Calculated properties

## YAlO3 (R-3c)
DFT (LDA) results
volume per atom: 9.8 Å3/atom
experiment: YAlO3 (P63/mmc): volume 12.34 Å³/atom (diffraction)

## hafnium molybdenum nitride (HfMoN2) (P-6m2, #187), (0001) biaxial strain, ε = -1%
PET-MAD-S 1.6 (machine-learned potential) results
softest optical mode frequency at q = 0 (negative if unstable): 140.3 cm^-1

## YMn6Sn6 (P6/mmm), on the lattice of ZrMn6Sn6
DFT (PBEsol) results
⟨dNN⟩: 2.707 Å
average nearest-neighbor distance at the 20-coordinate Y site: 3.284 Å

## yttrium aluminum nitride (YAlN2) (P3m1, #156)
HSE06@PBE results
theoretical direct gap Eg,dir: 3.532 eV

## hafnium zirconium oxide (HfZrO4) (P-4m2, #115), +1.6% uniaxial deformation along [110], cell otherwise fixed
DFT (PBEsol) results
E_strain: 3.919 meV/atom
uniaxial stress (+ tensile, − compressive): 7.559 GPa

## 4H-ZnS (P6_3mc, #186)
rSCAN results
theoretical bandgap: 2.74 eV
experiment: band gap 3.85 eV (4H)

## MoReS3Se, 2D form, -0.5% in-plane biaxial strain
DFT (PBEsol) results
remark: doubtful
WF: 4.26 eV

## yttrium scandium aluminum oxide (YScAl2O6) (P-3m1, #164)
DFT (r2SCAN) results
formation energy: -3.58 eV/atom

## GeSi2N4 (Pm, #6), (100) biaxial strain, ε = -1.5%
DFT (PBE) results
volume per atom: 11.1 Å3/atom

## cadmium zinc sulfide (CdZn2S3) (P3m1, #156), (0001) biaxial strain, ε = +2.4%
DFT (LDA) results
theoretical bandgap: 1.40 eV

## BaSrBi6 (P4/mmm)
MS2 results
remark: doubtful: it includes the strain energy of another functional's geometry
formation energy: -0.51 eV/atom

## scandium gallium nitride (Sc2GaN3) (P-3m1, #164)
DFT (PBE) results
formation energy: -1.25 eV/atom

## SnSi11 (C2)
DFT (r2SCAN) results
remark: doubtful
electron band mass: 0.28 mₑ

## tantalum niobium carbide (Ta2NbC3) (P-62c, #190)
DFT (PBEsol) results
volume per atom: 11.9 Å3/atom

## Ti2Mo2SeTe7 (P3m1, #156), (0001) biaxial strain, ε = -1.6%
rev-vdW-DF2 results
volume per atom: 25.3 Å3/atom

## zinc mercury iodide (ZnHgI4) (P-4m2, #115), (001) biaxial strain, ε = -2.4%
HSE06@PBE results
theoretical bandgap: 2.52 eV